First-principles data

- black P (Cmce): HSE06+D3(BJ) calculated band gap 0.00 eV [observed: band gap 0.31 eV (black, electrical and photoconductivity measurements)]
- NbIr (#123): HSE12s volume 15.6 Å3/atom [observed: volume 15.67 Å³/atom (diffraction)]
- Sn2In2Te5 (#164): rVV10 (remark: without LO-TO splitting) highest-frequency Γ mode without LO–TO splitting 133 cm^-1
- BaMg6Al2 (P4/mmm): DFT-HSE06 formation enthalpy -0.10 eV per atom
- MoNi5 (#65): DFT-HSE06 near-Fermi-level density of states (DOS, window half-width ≈ 0.2 eV) 0.445 states/eV per atom
- wurtzite AlAs, +2.4% axial strain in the [0001] direction: GFN1-xTB (tight binding) volume 22.0 Å3/atom [observed: unstrained AlAs (F-43m): volume 22.67 Å³/atom (diffraction)]
- NaK2AgO2 (#139): v2-sregTM electron effective mass 0.79 mₑ
- PbCrF6 (#148), with the lattice vectors of PbMoF6: DFT-PBEsol lowest q = 0 optical phonon frequency ν_opt (minus sign if imaginary) 35.34 cm^-1
- MoAg2 (#166): BEEF-vdW near-Fermi-level density of states (DOS, window half-width ≈ 0.2 eV) 0.746 states/eV per atom, Fermi velocity averaged over the Fermi surface 5.654 10⁵ m/s
- ordered Ca2SnSe2.5S0.5 (#5): DFT-HSE06 calculated band gap 1.74 eV
- BaLiSn (#194): MACE-MPA-0 (machine-learned potential) polycrystalline shear modulus in the Voigt-Reuss-Hill approximation 12.56 GPa, E_VRH 27.61 GPa, elastic modulus C11 35.91 GPa, elastic modulus C12 5.96 GPa, elastic modulus C13 5.65 GPa, elastic modulus C33 11.48 GPa
- La2GaSe (#166): DFT-PBEsol volume 28.7 Å3/atom